compound; symmetry; system; functional; remark; result; lab value
tetragonal intermetallic Cd2Au; #140; -; DFT-LDA; -; lowest q = 0 optical phonon frequency ν_opt (minus sign if imaginary) 39.00 1/cm; -
hexagonal indium monosulfide (InS); #194; -; PET-OMAD-S+D3(BJ) (machine-learned potential); -; mean atomic volume 25 Å³/atom; InS (Pnnm): volume = 23.29 Å³/atom (diffraction)
hexagonal-diamond germanium; #194; applied [11-20]–[0001] shear of +3.6%; DFT (PBE); -; lowest q = 0 optical phonon frequency ν_opt (minus sign if imaginary) 51.82 1/cm; -
Pt3 S2 Se3 Te1; -; atomically thin sheet, strained +1% along both in-plane axes; DFT (PBEsol); -; IP 5.7 eV; -
cubic intermetallic YPtCu4; #216; -; DFT-LDA; -; E_f -0.4 eV per atom; -
ScAuGe; F-43m; -; DFT (PBE); -; computed energy band gap 0.3 eV; -
NbVCN; Pmm2; at 4 GPa; DFT (PBE); -; "D(E) averaged from about 0.2 eV below to about 0.2 eV above EF 0.701 states/eV per atom; mean Fermi speed 2.762 10⁵ m/s"; -
BiSbSe3; Cc; -1% biaxial strain in the (100) plane; WC; -; mean atomic volume 26 Å³/atom; -
tetragonal zirconium silicide (Zr3Si); #86; -; r2SCAN meta-GGA; -; "cell length a 11.03 Å; unit-cell edge length c 5.444 Å; mass density 6.058 g/cc; mean nearest-neighbour (NN) spacing 2.769 Å"; a = 11.01, c = 5.45 Å (Ti3P type)
trigonal intermetallic Fe2Ni; #164; biaxial ε∥ = -1.2%, (0001) plane; CHGNet 0.3.0 (machine-learned potential); -; "energy difference ΔE with respect to the unstrained lattice 2.218 meV atom⁻¹; average in-plane normal stress (+ tensile, − compressive) -2.568 GPa"; -
kesterite-type Cu2HgSnS4; -; -; SevenNet-0 (machine-learned potential); -; mean atomic volume 22 Å³/atom; -
trigonal intermetallic FeCoNi; #156; -; r2SCAN meta-GGA; -; magnetic moment per atom 1.8 μB/atom; Fe0.333Co0.333Ni0.333 (alloy, Fm-3m): saturation moment per atom = 1.702 μB (5 K, SQUID magnetometry)
InBAsP; Pmn21; -0.8% biaxial strain in the (001) plane; HSE06@PBE; -; computed minimum direct band gap 0.857 eV; -
Sr2AlBiO6; P4/mmm; -; r2SCAN meta-GGA; -; E_f -2.4 eV per atom; -
rhombohedral sodium chromium selenide (NaCrSe2); #166; biaxial ε∥ = +2%, (0001) plane; DFT-LDA; -; magnetic moment per atom 0.8 μB/atom; unstrained NaCrSe2 (R-3m): saturation moment per atom = 0.75 μB (single crystal, in a saturating field, 2 K, SQUID magnetometry)
trigonal niobium titanium sulfide (NbTi2S6); #164; pressure: 3 GPa; rev-vdW-DF2; -; mean atomic volume 18 Å³/atom; -
alpha-cristobalite-like carbon dioxide; -; -; HSE06@PBE; -; computed minimum direct band gap 9.193 eV; -
LuFeCrO4; R3m; +2.4% uniaxial strain along [0001]; DFT (PBE); -; mean atomic volume 12 Å³/atom; -
tetragonal lithium niobium selenide (Li2NbSe2); #115; biaxial ε∥ = +0.8%, (001) plane; DFT (PBEsol); -; "D(E) averaged from about 0.2 eV below to about 0.2 eV above EF 0.742 states/eV per atom; energy difference ΔE with respect to the unstrained lattice 0.360 meV atom⁻¹; average in-plane normal stress (+ tensile, − compressive) 0.431 GPa"; -
cubic barium zirconium titanium oxide (Ba2ZrTiO6); #225; R3m symmetry prior to optimization; AM05; -; computed minimum direct band gap 2.308 eV; -
trigonal C1 Pb1 Se1 Ti1; #156; -; PET-OMAD-S (machine-learned potential); doubtful: it includes the strain energy of another functional's geometry; E_f 0.1 eV per atom; -
trigonal As2 B3 N6 Sc1; #156; in the unit cell of As2AlB3N6; GFN1-xTB (tight binding); -; computed energy band gap 0.0 eV; -
tantalum disulfide (TaS2); -; atomically thin sheet, strained +0.8% along both in-plane axes; DFT-LDA; -; D(E) averaged from about 0.2 eV below to about 0.2 eV above EF 0.705 states/eV per atom; -
tetragonal barium lanthanum tantalum oxide (Ba2LaTaO6); #123; -; TPSS; -; mean atomic volume 17 Å³/atom; -